PET-OMat-S (machine-learned potential) gives PtZn3SiS2 in R-3m (remark: without LO-TO splitting) an ω$_{max}$(Γ) of 286 cm⁻¹.

PBE+D3(BJ) gives trigonal Ta$_{4}$MoS$_{8}$ in P-3m1 (uniaxially strained by +0.75% along [0001]) a N(E) within ~0.4 eV of E$_{F}$ of 0.486 states/eV per atom, an E(ε) − E(0) of 0.153 meV atom⁻¹ and a uniaxial tensile stress (negative in compression) of 0.534 GPa.

DFT (PBE) predicts that orthorhombic YScAl$_{2}$N$_{4}$ in Pmm2 (under biaxial strain of -1% in the (001) plane) has an electron effective mass m* of 0.36 m_e.

PBE+D3 gives monoclinic MgCdZnO$_{3}$ in Cm (remark: doubtful) a directionally averaged hole effective mass (harmonic mean) of 0.547 m_e.

DFT (PBEsol) gives MgCuO2 in P3m1 a calculated density of 4.317 g/cm3, an average nearest-neighbor distance of 1.948 angstrom, a lattice constant a of 3.237 angstrom and an average distance from the Cu site to its 4 nearest neighbors of 1.955 angstrom.

PBE+U gives hexagonal GdGaAl$_{4}$ in P6$_{3}$22 a max. atomic spin moment m$_{s}$ of 6.960 Bohr magnetons.

DFT (PBEsol) predicts that corundum-type gallium(III) oxide has a calculated density of 6.412 g/cm3, an average nearest-neighbor distance of 1.931 angstrom, a lattice constant a of 5.000 angstrom, a cell length c of 13.45 angstrom and a min. NN distance for Ga of 1.931 angstrom. Measurements on it find a density of 6.4666 g/cm³ (α, corundum) and a = 4.982, c = 13.439 Å (corundum).

PBE+D3(BJ) predicts that hexagonal gallium(III) phosphide in P-6m2 has a mean atomic volume of 17.2 Å³ per atom. In the lab, GaP (F-43m) shows a volume of 20.24 Å³/atom (diffraction).

DFT (PBEsol) gives orthorhombic Ir$_{5}$Ni$_{3}$Ge$_{4}$ in Pmm2 (under 2 GPa pressure) a distance from Ni to its farthest first-shell neighbor of 3.096 angstrom and a volumetric strain of -0.811 %.

DFT-LDA predicts that orthorhombic PdNiSi$_{2}$ in Pmn2$_{1}$ (under biaxial strain of -1% in the (010) plane) has a distance from Pd to its farthest first-shell neighbor of 2.813 angstrom and an out-of-plane strain normal to (010) of 0.967 %.

r2SCAN meta-GGA gives monoclinic HfTi$_{3}$C$_{4}$ in C2/m a N(E) within ~0.2 eV of E$_{F}$ of 0.127 states/eV per atom.

DFT (PBE) predicts that monoclinic MnCoSb$_{2}$As$_{2}$ in Pm (under 4 GPa pressure) has a distance from Mn to its farthest first-shell neighbor of 2.585 angstrom and a volumetric strain of -6.488 %.

DFT (PBEsol) gives orthorhombic NbWMoSi$_{6}$ in Fmm2 (under biaxial strain of +1.2% in the (001) plane) a mean atomic volume of 14.0 Å³ per atom.

DFT-LDA gives trigonal GaAlN$_{2}$ in P3m1 (uniaxially strained by -1% along [0001]) an electron effective mass m* of 0.27 m_e.

DFT (PBEsol) gives Ag2PbSnS4 in C2/m (-1.6% uniaxial strain along [100]) a N(E) within ~0.2 eV of E$_{F}$ of 0.216 states/eV per atom, an E(ε) − E(0) of 1.005 meV atom⁻¹ and a uniaxial tensile stress (negative in compression) of -0.955 GPa.

r²SCAN+rVV10 gives orthorhombic disilicon dinitride oxide in Cmc2$_{1}$ a calculated lowest direct bandgap of 5.529 eV.